Sb₂SSeTe [P2₁/m], nanosheet, number of layers: 2 by PBEsol+D3(BJ) → valence band maximum below the vacuum level 4.9 eV
α-quartz GeO₂, (0001) facet, 5.8 Å thin film by RPBE → valence band maximum below the vacuum level 8.0 eV
Zn2SeTe [R3m], (11-20) surface, 8.3 Å film by PBE+D3 (remark: doubtful: it includes the strain energy of another functional's geometry) → specific surface energy 0.5 J m-2
HfZrBr7Cl [P1] by PBE+D3(BJ) → formation enthalpy -1.7 eV/atom
Mg₃ZnSe₄ [P4̄3m] by mBJ → hole effective mass (harmonic mean over directions) 0.635 m₀
hcp Re [P63/mmc], (11-20) surface, 9.6 Å film by DFT-PBEsol → calculated energy band gap 0.0 eV [measured: bulk Re (P63/mmc): band gap 0 eV (a metal, no gap)]
B20 PtAl [P213] by DFT-PBEsol → formation enthalpy -1.1 eV/atom [measured: formation enthalpy -47.95 kcal/mol (298 K)]
theta-Al2O3 [C2/m], (100) surface, 5.8 Å film by optB88-vdW (remark: doubtful: it includes the strain energy of another functional's geometry) → specific surface energy 0.9 J m-2 [measured: Al2O3 (phase not stated): mean surface energy 0.9 J/m²]
Ir by DFT (LDA) → mean density of states in a window of roughly ±0.4 eV centred on E_F 0.916 states/eV per atom, Drude plasma energy ħω_p averaged over directions 10.98 eV, bulk resistivity × MFP, directional mean 3.607 10⁻¹⁶ Ω m² [measured: Ir (Fm-3m): product of resistivity and mean free path 3.8 10⁻¹⁶ Ω m² (film, 295 K, by Fuchs' model, Fuchs-Sondheimer fit of resistivity against thickness)]
monazite-type SrCrO₄, (001) facet, 3.4 Å thin film by DFT-PBEsol (remark: doubtful) → E_vac − E_CBM 4.0 eV
GaAlO₃ [Cm], N_O defect (next to 3 Ga), 5.56% N doping by DFT-PBE → unit cell dimension a 12.26 Å, unit cell dimension b 3.017 Å, cell parameter along the c axis 5.783 Å, mean dopant–neighbour distance over the 3 closest atoms 1.926 Å, change in average atomic volume 0.825 %
Sn₃N₄ [P31c], O_N defect (site 4 of 4), 1 out of 16 by PBEsol+D3 (remark: doubtful: it includes the strain energy of another functional's geometry) → substitution energy E_sub -2.2 eV